First-principles data

Task: estimate the PBE result for Al4 Mo1 Ti1 (Amm2, no. 38).
Answer: volume 15.7 Å³ per atom

Q: What does PBEsol give for Sn (P6₃/mmc, no. 194) (ε_biax = +1.6% in the (11-20) plane, all other strains zero)?
A: The average nearest-neighbor distance is 2.854 Å, the d_min(Sn–first shell) is 2.854 Å and the longest Sn bond length in the first coordination shell is 2.883 Å.

Task: estimate the PBE result for an isolated sheet of Al1 Te4 V1 (remark: not the ground state).
Answer: work function φ 4.87 eV

Q: What does PET-OMat-S (machine-learned potential) give for Ag1 Al1 Mo3 Nb3 (Pmm2, no. 25)?
A: The volume is 16.8 Å³ per atom.

Q: What does HSEsol give for Ge1 O6 Pb2 Zr1 (Amm2, no. 38) (Amm2 configuration, 50% heteroatomic pairs) (remark: doubtful: it includes the strain energy of another functional's geometry)?
A: The ΔE vs. Pmm2 order is 16.53 meV atom⁻¹.

Task: estimate the SevenNet-0 (machine-learned potential) result for Al1 C2 N1 (P222₁, no. 17).
Answer: K0 277 GPa

Q: What does PBE give for Co3 Fe3 Ni4 (P4mm, no. 99) (uniaxially strained by +1% along [001])?
A: The average lateral strain is -0.326 %.

Task: estimate the LDA result for Cr1 Cu1 K4 S4 (I222, no. 23) (biaxial ε∥ = +1%, (001) plane).
Answer: volume 24.0 Å³ per atom

Q: What does PW91 give for ordered In₀.₂₅Ga₀.₂₅Al₀.₅P (P3m1, no. 156) (biaxial ε∥ = +3%, (0001) plane) (remark: without LO-TO splitting)?
A: The highest optical phonon frequency at Γ is 420 cm-1.

Q: What does PBE+D3(BJ) give for ordered Hf₀.₅Zr₀.₅Se₂ (P-3m1, no. 164) (remark: doubtful: the gap is so narrow that the bands may be crossed or inverted)?
A: The calculated Eg is 0.12 eV.

Task: estimate the PBEsol result for Al1 Cu1 O2 (R-3m, no. 166).
Answer: volume 9.2 Å³ per atom
Experiment gives it a volume of 10.04 Å³/atom (diffraction).

Task: estimate the Stillinger-Weber (force field) result for ordered ZnS₀.₅Se₀.₅ (R3m, no. 160).
Answer: volume 21.4 Å³ per atom

Task: estimate the BLYP result for InGa2AsSb2 (P3m1).
Answer: volume 32.2 Å³ per atom

Task: estimate the revPBE result for Ca1 Mo1 O3 (Cmcm, no. 63).
Answer: electronic DOS in a window of about ±0.2 eV centered on the Fermi energy 0.445 states/eV per atom

Task: estimate the PBE result for CoZnO2 (P3m1) (spins ferromagnetic).
Answer: volume 12.3 Å³ per atom

Q: What does GFN1-xTB (tight binding) give for NiSi2 (Fm-3m) (-0.75% uniaxial strain along [110])?
A: The lowest zone-center optical phonon frequency (negative if imaginary) is 144.9 cm-1.